Calculated properties

crystal; space group; system; method; remark; result; observed
Ni2AgCuIn8; P422; Fe replacing Ni (site 2 of 2), 1 out of 4; PBEsol; -; "density of states N(E) averaged over approximately EF ± 0.4 eV 0.494 states/eV per atom; spin polarization near the Fermi level -14.01 %; total spin moment ms of the cell 2.535 Bohr magnetons; maximum site-projected spin moment 2.179 Bohr magnetons"; -
dimagnesium titanate; P4122; Mn replacing Ti, 1 out of 4; SOGGA; -; substitutional energy 4.09 eV; -
CsTl2NbTe4; I-42m; (001) surface plane, 18.0 Å thick layer; r2SCAN; -; EA 3.62 eV; -
ZnAg5Nb2S8; P1; small pair separation; HISS; doubtful: the cells may be in different spin or electronic states, so their differences needn't come from the stated change; "calculated largest energy gap near the Fermi level 1.095 eV; calculated gap between the highest occupied and lowest unoccupied levels 0.869 eV; maximum site-projected spin moment 0.625 Bohr magnetons"; -
dicobalt triselenide; -; (0001) film, roughly 10 Å in thickness, outermost Co sites occupied by Fe; rVV10; doubtful: a label or description may not fit the structure that was computed; maximum site-projected spin moment 1.031 Bohr magnetons; -
Co2PtNi3; R-3m; (0001) surface, 12.4 Å film; HSE06; -; calculated bandgap 0.00 eV; -
Hf5ZrN5; C2/m; neutral Hf vacancy defect (site 3 of 3), pure-element reservoirs, 33-atom supercell; optPBE-vdW; doubtful: it includes the strain energy of another functional's geometry; formation enthalpy 2.69 eV; -
ordered Ga0.375Al0.625As; Pm; neutral As vacancy defect (site 8 of 8), pure-element reservoirs, 32-atom supercell; PBEsol; -; formation enthalpy 3.43 eV; -
MnPt2Ni9; -; (0001) film, about 12 Å thick ({111} on the underlying cubic axes), with Pd for the outermost Ni; PBEsol; -; vacuum work function 5.27 eV; -
cobalt(II) antimonate; P-31m; -; HLE16; not the ground state; maximum site-projected spin moment 2.662 Bohr magnetons; CoSb2O6 (P42/mnm): ordered moment = 3.3 μB (powder, for Co, neutron diffraction)
Rb2NaInI4; P2/m; S replacing I (next to 2 In, 1 Na and 3 Rb), 1 out of 16; r2SCAN0; -; "calculated largest energy gap near the Fermi level 2.307 eV; total spin moment ms of the cell 1 Bohr magnetons; maximum site-projected spin moment 0.228 Bohr magnetons"; -
TaNiGe; P-62m; neutral Ni vacancy defect, supercell size: 27 atoms; r2SCAN; -; "mean outward relaxation of the nearest neighbours around the defect -0.045 angstrom; largest displacement of a host atom 0.355 angstrom"; -